[MACE-MPA-0 (machine-learned potential)] K3TcC4N4O2 in P-1, neutral potassium-site vacancy (4-fold site), 28-atom cell, μi = μi(pure element): formation energy = 3.41 eV
[AM05] MgFeF4 in C2/c: largest spin moment on one atom = 3.374 μB
[HSEsol] La2Lu2Co2Sn5 in Cm: volume = 23.4 Å³/atom
[r2SCAN+D3(BJ)] TaW3S4Se4 in Pmm2, neutral Se vacancy (next to 3 W), 24-atom cell: mean outward shift of the defect site's first shell of neighbours = -0.057 Å, largest shift of a host atom = 0.066 Å
[PBEsol] (11-20) Cs3Cl2Br surface in P-3m1, film thickness 9.9 Å: ionization energy = 5.33 eV
[r2SCAN] Sc4Ag2ZnAl in R-3m, neutral silver-on-zinc antisite, 32-atom cell, μi = μi(pure element): formation energy = 0.19 eV
[BEEF-vdW] HfNi2Si2 in I4/mmm, In substituting for Si, 1 in 10: density of states within about 0.4 eV of the Fermi level = 0.586 states/eV per atom
[PBE0] Ge4Sn4SeS3Te4 in Pm (remark: doubtful: it includes the strain energy of another functional's geometry): energy of mixing from GeSnSTe and GeSnSeTe in the R3m structure = -0.568 meV/atom
[HSE06+D3(BJ)] HfZr2TiSe8 in P3m1, P substituting for Se (site 7 of 8), 1 in 32 (remark: doubtful: it includes the strain energy of another functional's geometry): substitution energy = 2.30 eV
[SCAN+rVV10] (11-20) LiBaAlF6 surface in P312, film thickness 5.1 Å: electron affinity = 1.33 eV
[MS0] LaNi4Si in Cmmm, neutral La vacancy, 36-atom cell, from the pure elements (remark: doubtful: it includes the strain energy of another functional's geometry): formation energy = 4.40 eV
[HSE06] wurtzite ZnS in P63mc, Hf substituting for Zn, 1 in 18 (remark: doubtful): net spin moment of the cell = 2 μB
[TASK] Mn3Ge in P6_3/mmc: density of states within about 0.4 eV of the Fermi level = 0.543 states/eV per atom, spin polarisation near the Fermi level = -27.46 %, largest spin moment on one atom = 3.166 μB; vs experiment: ordered moment = 2.2 μB (hexagonal, breathing kagome, for Mn, 10 K, polarized neutron diffraction)
[HSE06] Co2Ni in I4_1/amd (remark: doubtful: it includes the strain energy of another functional's geometry): formation energy = -0.04 eV/atom
[HSE06] Ruddlesden-Popper Ba2ZrO4 in I4/mmm: volume = 16.8 Å³/atom; vs experiment: volume = 17.16 Å³/atom (diffraction)
[PBEsol] (100) ScHfTi2Sb2 surface in I4mm, film thickness 5.9 Å: density of states within about 0.2 eV of the Fermi level = 1.616 states/eV per atom